- monoclinic indium gallium aluminum nitride InGa$_3$Al$_2$N$_6$ [No. 6], uniaxial [010] strain of +1%: HSE06@PBE computed band-gap energy 2.70 eV
- monoclinic NaOH [P21/m], +0.75% biaxial strain in the (010) plane: PBE computed band-gap energy 3.06 eV
- monoclinic potassium sodium chromium selenide KNaCr$_2$Se$_4$ [No. 12], magnetic moments reversed on every other (010) plane: PBEsol computed band-gap energy 0.75 eV
- tetragonal GeSb$_2$Se$_4$ [No. 119]: vdW-DF-C09 (remark: doubtful: so small a gap may close between the k-points) computed band-gap energy 0.05 eV
- monoclinic magnesium zinc sulfide Mg$_3$Zn$_5$S$_8$ [No. 6], +2% isotropic strain within the (100) plane: HSE06@PBE computed band-gap energy 3.33 eV
- rhombohedral Au$_3$AsS$_3$ [No. 161], lattice fixed to that of Ag$_3$AsS$_3$: PBE0 computed band-gap energy 2.75 eV
- TeSe3 [Fmmm]: LDA computed band-gap energy 0.00 eV
- C15 ZrMn$_2$ [No. 227]: LDA (VWN) computed band-gap energy 0.00 eV
- CdSnCl4 [C2/m]: GLLB-SC computed band-gap energy 4.57 eV
- tetragonal HfGeSi$_4$N$_8$ [No. 82]: revPBE computed band-gap energy 2.62 eV
- S1 Se1 Te2 W2 [P3m1], +3% equibiaxial strain in (0001): LDA (remark: doubtful: the gap is so narrow that the bands may be crossed or inverted) computed band-gap energy 0.04 eV
- hexagonal potassium zinc sulfide K$_6$ZnS$_4$ [No. 186]: HSE06@PBE computed band-gap energy 2.99 eV
- Ba3Ti2PbO9 [Cmmm]: LDA computed band-gap energy 1.36 eV
- Ca2CdSnF8 [P4mm]: PBE+D3(BJ) computed band-gap energy 2.26 eV
- monoclinic Zn$_2$GeP$_2$Cl$_2$ [No. 5]: HSE06@PBE computed band-gap energy 1.46 eV
- monoclinic tin silicide SnSi$_4$ [No. 5]: HSE06@PBE computed band-gap energy 1.04 eV
- rhombohedral platinum telluride PtTe [No. 166], +2% isotropic strain within the (0001) plane: LDA computed band-gap energy 0.00 eV [expt.: unstrained PtTe (R-3m): band gap = 0 eV (a metal, no gap)]
- cadmium manganese chloride CdMnCl$_4$, 2D sheet, uniaxial strain of +2% in the sheet plane, transverse to the shortest primitive vector: HSE06 computed band-gap energy 4.58 eV
- cubic barium strontium oxide Ba$_3$SrO$_4$ [No. 221], strained +0.75% in shear between [110] and [001]: revPBE computed band-gap energy 2.31 eV
- hexagonal BeSc$_2$P$_2$S [No. 187], P = 3 GPa: PBE0 computed band-gap energy 1.68 eV
- hexagonal KCdCO$_3$F [No. 187]: B3LYP computed band-gap energy 3.83 eV [expt.: optical gap = 5.11 eV (powder, diffuse reflectance)]
- tetragonal Ti$_2$Pt$_2$GeSi [No. 115]: B3LYP computed band-gap energy 2.07 eV
- rhombohedral indium gallium zinc oxide [No. 160], -2% isotropic strain within the (0001) plane: PBEsol computed band-gap energy 1.18 eV [expt.: unstrained InGaZnO4 (R-3m): band gap = 3.27 eV (powder, optical gap)]
- gallium mononitride: LDA computed band-gap energy 1.95 eV [expt.: band gap = 3.4 eV (bulk)]
- monoclinic Mg$_2$GeSiN$_4$ [No. 7], strained +3% in shear between [100] and [010]: HSEsol computed band-gap energy 4.85 eV
- Pb2SnTiO6 [R3m]: r2SCAN computed band-gap energy 2.97 eV
- In2CTe [R3m], +0.75% uniaxial strain along [0001]: LDA computed band-gap energy 0.00 eV
- WZ gallium monoarsenide, +1.5% isotropic strain within the (0001) plane: HSE06 computed band-gap energy 1.15 eV [expt.: unstrained GaAs (F-43m): band gap = 1.4 eV (300 K)]
- CrAlB3 [Cm], -3% biaxial strain in the (001) plane, other dimensions held: SCAN computed band-gap energy 0.00 eV
- rhombohedral NaLiAs$_2$F$_{12}$ [No. 166], P = 1.5 GPa: PBE computed band-gap energy 4.90 eV
- CoPtPd2Si4 [Pm], +2% uniaxial strain along [010]: LDA computed band-gap energy 0.00 eV
- trigonal Ga$_6$P$_5$As [No. 156], strained +2.25% in shear between [0001] and [1$\bar{1}$00]: PBE0@PBE computed band-gap energy 2.50 eV